DFT results

| crystal | symmetry | theory | bulk modulus B [GPa] | lab value |
|---|---|---|---|---|
| Eu9MgB20O41S2 | P6_3/m, no. 176 | r²SCAN, Reuss's bound at 300 K | 131 | - |
| h-HoMnO3 | - | MS2 | 174 | - |
| Be | P6_3/mmc, no. 194 | LAK | 127 | bulk modulus 115 GPa (hcp, powder, 300 K, X-ray diffraction under compression) |
| Eu | Im-3m | PBE0 | 13 | Eu (bcc, Im-3m): bulk modulus 8.3 GPa (300 K) |
| delafossite CoPdO2 | R-3m, no. 166 | r²SCAN+U | 228 | bulk modulus 224 GPa (delafossite, 3rd-order Birch-Murnaghan fit, high-pressure XRD) |
| Si2ON2 | Cmc21 | revTPSS | 127 | - |
| RbTiO(PO4) | Pna21 | revPBE+D3 | 81 | - |
| tetragonal zircon BiVO4 | I4_1/amd, no. 141 | r²SCAN, Reuss's bound, as under hydrostatic pressure | 120 | BiVO4 (C2/c): bulk modulus 150 GPa |
| rutile MgF2 | - | optB86b-vdW | 97 | bulk modulus 102 GPa (298 K) |
| AlB2-type CrB2 | - | DFT-PBE | 258 | bulk modulus 230 GPa (powder, high-pressure X-ray diffraction) |
| huntite-type YAl3(BO3)4 | - | r²SCAN0, Reuss's bound, as under hydrostatic pressure | 206 | - |
| indium vanadium oxide (InVO4) | Cmcm, no. 63 | rev-vdW-DF2, Reuss's bound, as under hydrostatic pressure | 73 | bulk modulus 69 GPa (CrVO4-type) |